Crystal & Space group & lab value & Theory & Remark & Theoretical band gap E$_g$ [eV] \\
\hline
Cs4NaCd3F12 & Im-3m & - & hybrid DFT (HSE06) & - & 0.00 \\
Ac$_3$PaP$_2$N$_8$ & P$\bar{3}$m1, no. 164 & - & DFT (r2SCAN) & - & 1.91 \\
Y$_2$Br$_2$F & C2/m, no. 12 & - & hybrid DFT (HSE06) & - & 1.05 \\
Tl$_4$Ni$_7$(PO$_4$)$_6$ & Cm, no. 8 & - & hybrid DFT (HSE06) & - & 4.24 \\
Cr$_3$TeI$_6$Br & P3m1, no. 156 & - & hybrid DFT (HSE06) & - & 1.38 \\
BiInSe2 & R-3m & - & hybrid DFT (HSE06) & - & 0.00 \\
LISe (LiInSe$_2$) & R$\bar{3}$m, no. 166 & LiInSe2 (Pna21): band gap = 2.85 eV & hybrid DFT (HSE06) & - & 1.61 \\
diholmium trisulfide (Ho$_2$S$_3$) & P2$_1$/m, no. 11 & band gap = 2.58 eV (monoclinic) & hybrid DFT (HSE06) & 4f levels left out & 2.30 \\
CuGaBrCl$_3$ & P1, no. 1 & - & r²SCAN+rVV10 & - & 2.29 \\
AuScSnS$_3$ & Pnma, no. 62 & - & hybrid DFT (HSE06) & - & 0.59 \\
Rb$_2$K$_2$BeAs$_2$ & R$\bar{3}$m, no. 166 & - & hybrid DFT (HSE06) & - & 1.43 \\
strontium monoaluminate (SrAl$_2$O$_4$) & P2$_1$, no. 4 & optical gap = 6.5 eV (onset of fundamental absorption in VUV spectra) & GW (G0W0@r²SCAN) & - & 7.33 \\